monoclinic Co2Fe6Mn [C2/m], (10-1) surface plane by r²SCAN → γ_surf 2.56 J/m2
higher manganese silicide Mn4Si7 by r²SCAN → cell volume per atom 11.7 Å^3/atom; vs measured: volume = 12.12 Å³/atom (diffraction)
triclinic Rb2Si4O9 [P-1] by an optimally tuned hybrid (PBE-based, with a spin-orbit correction) → computed difference between the minimum direct gap and the fundamental gap with the optimally tuned hybrid functional 0.02 eV
triclinic Sr3TeO6 [P-1] by HSE06 → enthalpy of formation -2.36 eV/atom
orthorhombic SiSe [Cmcm] by rev-vdW-DF2 → ρ_calc 4.26 g/cm³, formation energy ΔEcp relative to the most competing phases 324 meV per atom, D(EF) 0.04 per eV per atom
triclinic Sc2PdLi6O7 [P-1] by HSE06 → computed Eg 4.07 eV
rhombohedral ScLaO3 [R3c] by r²SCAN → cell volume per atom 13.3 Å^3/atom; vs measured: ScLaO3 (Pnma): volume = 13.31 Å³/atom (diffraction)
monoclinic AlInO3 [C2/m] by HSE06 → computed direct band gap 4.45 eV, computed band gap including spin-orbit coupling 4.31 eV
tetragonal Re2MoTi [I4/mmm] by r²SCAN → average interband ε2 from 800 to 2500 nm 56.9, average 700–1350 nm optical absorption per particle volume for a small spherical nanoparticle in water 2.9 μm² per μm³, average 400–700 nm optical absorption per particle volume for a small spherical nanoparticle in water 9.1 μm² per μm³
orthorhombic Al3BN4 [Pmn21], temperature: 300, grain: 20 by Boltzmann equation in the hybrid HSE06 → direction-averaged lattice thermal conductivity κ_lat at 300 K from the HSE06 phonon BTE 117.10 W/m-K, smallest principal value of the HSE06 BTE lattice thermal conductivity tensor at 300 K 109.92 W/m-K, κL,max/κL,min at 300 K (HSE06, BTE) 1.14, avg. phonon linewidth/frequency (300 K, BTE, HSE06) 0.20 %, HSE06 BTE fraction of phonon thermal conductivity arising from intermode tunneling at 300 K 0.00 %, directionally averaged HSE06 κL at 300 K with 20 nm grains 17.5 W/m-K
tetragonal MgCu2GeTe4 [I-42m], temperature: 600, bands: hse06, carriers: electrons, doping: 19 by AMSET without the carriers' screening of phonons (r2SCAN's bands fitted to HSE06's, with spin-orbit coupling) → μn at 600 K from AMSET 155 cm2/V·s, second-best-axis μn at 600 K computed with AMSET 167 cm2/V·s, relative contribution of polar optical phonons to electron scattering in the pure crystal at 600 K 78 %, 1/τ_POP (electrons, pure crystal, 600 K) 22.7 per ps, electron mobility at n = 10¹⁹ cm⁻³ and 600 K (AMSET) 101 cm2/V·s, electrical conductivity σ calculated with AMSET for 10¹⁹ cm⁻³ electron doping at 600 K 162 S/cm
tetragonal Ag2SiAs2 [I-42d] by r²SCAN → ρ_calc 6.35 g/cm³, formation energy ΔEcp relative to the most competing phases 54 meV per atom, cohesive energy per atom 3.24 eV/atom
triclinic Mg2TlSbO6 [P-1] by r2SCAN+rVV10 → ρ_calc 6.43 g/cm³, formation energy ΔEcp relative to the most competing phases 34 meV per atom, cohesive energy per atom 4.59 eV/atom
tetragonal BeSiSb2 [I-42d] by r2SCAN+rVV10 → cell volume per atom 24.3 Å^3/atom
CsIrTaO6 [Imma], (101) surface by r²SCAN (remark: may be polar) → γ_surf 0.88 J/m2
monoclinic PoSe3 [P21/m], (102) surface plane by r2SCAN+rVV10 (remark: perhaps lowered by a distortion) → γ_surf 0.26 J/m2
rhombohedral Mn6TeO12 [R-3], temperature: 300 by HSE06 → Γ_4ph/Γ_total of heat-carrying modes (300 K, BTE, HSE06) 15.8 %, phonon mean-free-path at a normalised accumulated thermal conductivity of 0.5 at 300 K (Peierls–Boltzmann equation, HSE06) 39.7 nm
orthorhombic Al5Mn13Cu6Te24 [C222] by r2SCAN+rVV10 → mean linear thermal expansion coefficient at 300 K within the full quasi-harmonic approximation (r2SCAN) 5.3 ×10⁻⁶ K⁻¹, absolute ratio of negative- to positive-Grüneisen mode contributions to thermal expansion at 300 K, calculated with vdW-corrected r²SCAN 49 %
ZnIn3SnP5 [C222], temperature: 300 by HSE06 → c-axis lattice thermal conductivity at 300 K from the Boltzmann transport equation with HSE06 37.62 W/m-K
hexagonal Hg4AuSr [P-6], (21-30) surface plane by r²SCAN → γ_surf 0.40 J/m2
trigonal NbTi3Mg8CO7N4 [P3m1] by r²SCAN → ρ_calc 4.41 g/cm³, formation energy ΔEcp relative to the most competing phases 25 meV per atom, cohesive energy per atom 5.72 eV/atom, D(EF) 0.13 per eV per atom
cubic Cu3Ni [Pm-3m] by r2SCAN with the coupling to phonons → linear specific heat coefficient γel (r2SCAN, incl. any SOC correction) 4.81 mJ/(mol K²)
Zr4C3O [Pm-3m], spin-orbit: if heavy by r²SCAN → r2SCAN square-wire resistivity ρ (w = 8 nm, T = 300 K, any SOC correction included) 34.4 μΩ-cm
orthorhombic LaO3 [Cmcm] by r²SCAN → cell volume per atom 13.5 Å^3/atom
LaAlN2 [Pna21] by r²SCAN → ε∞ 6.32, lowest zone-center optical phonon frequency 13 cm-1, max. Gamma-point phonon frequency (incl. LO/TO splitting) 784 cm-1, mean wavenumber of the polar vibrational modes 221 cm-1
MgFeAlO4 [Imma], temperature: 300 by Boltzmann equation in r2SCAN+U (remark: without scattering by spins) → average lattice thermal conductivity at 300 K from the Boltzmann transport equation with r2SCAN+U 31.91 W/m-K, r2SCAN+U phonon thermal conductivity at 300 K in the direction of poorest heat conduction 31.2 W/m-K, κL,max/κL,min at 300 K from the r²SCAN+U phonon BTE 1.06
Tl2Ti2GeMoO10 [Pna21] by r2SCAN+U → enthalpy of formation -2.25 eV/atom
rhombohedral Ru3CuO12 [R3c] by Meep, on r2SCAN+U with the gap of HSE06 → polarization extinction ratio (PER) of the wire grid at 193 nm 13.2 dB, TM transmittance of the wire-grid polarizer at 193 nm 27 %
Bi2CoMnO6 [C2/c] by r2SCAN+U → electron density-of-states effective mass 0.66 m_e, density of states effective mass of holes mdh 3.84 m_e, minimum energy separation to the next conduction band for states near the CBM 0.54 eV, smallest principal value of the conduction-band effective mass tensor 0.61 m_e, heaviest principal electron mass 0.68 m_e, energy of the lowest opposite-spin conduction state above the conduction band minimum 1.14 eV
tetragonal SnZn2SiAs4 [I-4] by r²SCAN → phonon thermal conductivity κph in the direction where it is highest, from the Boltzmann equation with r2SCAN at 300 K 15.12 W/m-K
trigonal Hf2YCsO6 [P-31m] by r2SCAN0 (remark: without LO-TO splitting) → highest Γ-point phonon frequency 645 cm-1
orthorhombic Tc4MoSi3 [Cmcm] by r²SCAN → net spin moment 0.00 μ_B/atom